Simulation summary

Q: What does HSE06 hybrid DFT give for orthorhombic AlCd5Ir6 (space group No. 71)?
A: The density of states within about 0.4 eV of the Fermi energy is 0.412 states/eV per atom.

Task: estimate the rVV10 result for triclinic C4H10Se (space group No. 1).
Answer: volume per atom 9.3 Å3/atom

Experiment gives GeSe (orthorhombic alpha-GeSe, Pnma) a = 10.833, b = 3.836, c = 4.395 Å (single crystal, 250.7 K, Pnma setting, single-crystal XRD, on the paper's own axes). Experiment gives unstrained GeSe (Pnma) a density of 5.6 g/cm³.
Q: What does r2SCAN+rVV10 give for α-GeSe (+1.5% isotropic strain within the (001) plane)?
A: The unit-cell edge length a is 11.17 Å, the length of lattice vector b is 3.863 Å, the c lattice constant is 4.452 Å, the D_calc is 5.241 g/cm³, the average nearest-neighbor distance is 2.553 Å and the minimum first-shell distance around Se is 2.553 Å.

Q: What does DFT (PBEsol) give for tetragonal Mo4Nb3W (space group No. 123)?
A: The density of states within about 0.2 eV of the Fermi energy is 0.524 states/eV per atom, the Voigt–Reuss–Hill shear modulus is 98.53 GPa, the Young's modulus (Voigt–Reuss–Hill average) is 261.0 GPa, the single-crystal elastic constant C11 is 434.3 GPa, the single-crystal elastic constant C12 is 161.1 GPa and the single-crystal elastic constant C13 is 153.4 GPa.

Task: estimate the vdW-DF result for orthorhombic IrTi7 (space group No. 69) (remark: doubtful: it includes the strain energy of another functional's geometry).
Answer: energy difference ΔE with respect to the Fm-3m phase -36.63 meV/atom

Q: What does r2SCAN+rVV10 give for rhombohedral Bi2PbS4 (space group No. 166) (-3% isotropic strain within the (0001) plane)?
A: The calculated bandgap energy is 1.18 eV.

Task: estimate the PET-OMat-S (machine-learned potential) result for trigonal Ag2Co2In3Sb3 (space group No. 156) (remark: without LO-TO splitting).
Answer: top zone-centre optical mode 201 cm⁻¹

Q: What does HSE06 hybrid DFT give for rhombohedral CsF6Os (space group No. 166)?
A: The volume per atom is 19.5 Å3/atom.